Simulation summary

1. hexagonal S2 W1 (P6₃/mmc, #194), +1.5% uniaxial strain parallel to [11̄00]: PBE calculated band gap 0.90 eV [lab value: unstrained S2 W1 (2H, P63/mmc): band gap 1.4 eV (bulk, indirect)]
2. hexagonal close-packed Sn: MACE-MPA-0 (machine-learned potential) lowest q = 0 optical phonon frequency ν_opt (minus sign if imaginary) 19.19 cm^-1
3. orthorhombic Ca1 Ge2 Si2 Zr1 (Imm2, #44): PET-MAD-S 1.6 (machine-learned potential) mean atomic volume 20.0 Å³/atom
4. Pb2FeNbO6 (P4/mmm): PBE mean density of states in a window of roughly ±0.2 eV centred on E_F 0.309 states/eV per atom, spin polarization around the Fermi energy -43.36 %, highest spin magnetic moment among all atomic sites 3.236 μB [lab value: PbFe0.5Nb0.5O3 (alloy, rhombohedral perovskite, R3): ordered moment 0.8 μB (polycrystal, for Fe, 77 K, neutron diffraction)]
5. monoclinic ordered Sn₀.₅GeSi₁.₅N₄ (Pm, #6), (010) plane strained biaxially by -1.2%: PET-MAD-S 1.6 (machine-learned potential) strain energy 4.234 meV/atom, average in-plane normal stress (+ tensile, − compressive) -4.774 GPa
6. In (R-3m): r²SCAN mean atomic volume 26.9 Å³/atom [lab value: In (I4/mmm): volume 26.14 Å³/atom (diffraction)]
7. rhombohedral B2 Cr1 O6 Sc1 (R3̄, #148): PBE+U ΔE_f -3.03 eV/atom
8. tetragonal In1 N5 Sc3 Y1 (I4mm, #107): PBEsol mean atomic volume 12.1 Å³/atom
9. monoclinic Hf1 Pt1 Se4 (C2/m, #12), (100) plane strained biaxially by -1%: r²SCAN (remark: doubtful: the gap is so narrow that the bands may be crossed or inverted) calculated band gap 0.14 eV
10. trigonal ordered Cd₀.₅Zn₀.₅S (P3m1, #156): PBEsol crystal density 4.579 g/cm³, average nearest-neighbor distance 2.373 Å, a-axis length 3.938 Å, c 6.532 Å, mean distance between the sulfur site and the 4 closest atoms 2.428 Å
11. orthorhombic ordered Ba₀.₅Sr₀.₅Zr₀.₅Ti₀.₅O₃ (Pmmm, #47), P = 8 GPa: PBE reciprocal of the direction-averaged inverse hole effective mass 1.252 m₀
12. HgNSe3 (C2/m): LDA mean density of states in a window of roughly ±0.2 eV centred on E_F 0.381 states/eV per atom
13. zinc-blende GaSb, -0.8% uniaxial strain parallel to [001]: r²SCAN strain energy 0.337 meV/atom, uniaxial tensile stress (negative in compression) -0.481 GPa
14. monoclinic ordered Hf₀.₂₅Ti₀.₇₅Si (Pm, #6), -2.4% uniaxial strain parallel to [001]: PBE mean density of states in a window of roughly ±0.2 eV centred on E_F 0.282 states/eV per atom
15. orthorhombic Ir1 O4 Ti1 (Cmmm, #65): MACE-MPA-0 (machine-learned potential) VRH shear modulus G 71.36 GPa, Young's modulus (Voigt–Reuss–Hill average) 192.0 GPa
16. black As, +1.5% uniaxial strain parallel to [001]: PBE+D3(BJ) (remark: without LO-TO splitting) ω_max(Γ) 254 cm^-1 [lab value: unstrained As (orthorhombic black-phosphorus type, Cmce): highest zone-centre phonon 257.9 cm⁻¹ (polarised Raman spectroscopy)]
17. monoclinic ordered Ga₀.₅Al₀.₅Sb (Cm, #8): LDA minimum first-shell distance around Sb 2.618 Å, largest Sb–ligand distance in the first coordination shell 2.662 Å
18. trigonal H3 Li2 Na1 (P3̄m1, #164), -1% uniaxial strain parallel to [112̄0]: PBEsol calculated minimum direct band gap 3.610 eV
19. hexagonal Cu1 La1 Ni4 (P6̄m2, #187), +1.5% uniaxial strain parallel to [0001]: PBE mean density of states in a window of roughly ±0.2 eV centred on E_F 1.001 states/eV per atom, highest spin magnetic moment among all atomic sites 0.000 μB, spin polarization around the Fermi energy -28.41 %
20. MnP-type FeP: PW91 net spin moment 0.00 μB per atom
21. trigonal ordered Ga₀.₇₅Al₀.₂₅As (P3m1, #156): GW (G0W0@PBE) calculated band gap 1.40 eV [lab value: Ga0.75Al0.25As (alloy, F-43m): band gap 1.81 eV (film, 300 K, direct, reflectivity)]
22. α-cristobalite GeO₂ (P4₁2₁2, #92): rVV10 (remark: doubtful: it includes the strain energy of another functional's geometry) ΔE_f -1.61 eV/atom [lab value: GeO2 (hexagonal, P3121): formation enthalpy -551 kJ/mol (298 K)]
23. trigonal ordered Ta₀.₇₅Nb₀.₂₅S₁.₇₅Se₀.₂₅ (P3m1, #156), (0001) plane strained biaxially by -1.5%: PBE+D3(BJ) calculated band gap 0.00 eV
24. monoclinic ordered Hf₀.₅Zr₀.₅O₂ (P2₁/c, #14): LDA minimum first-shell distance around Hf 2.060 Å, largest Hf–ligand distance in the first coordination shell 2.068 Å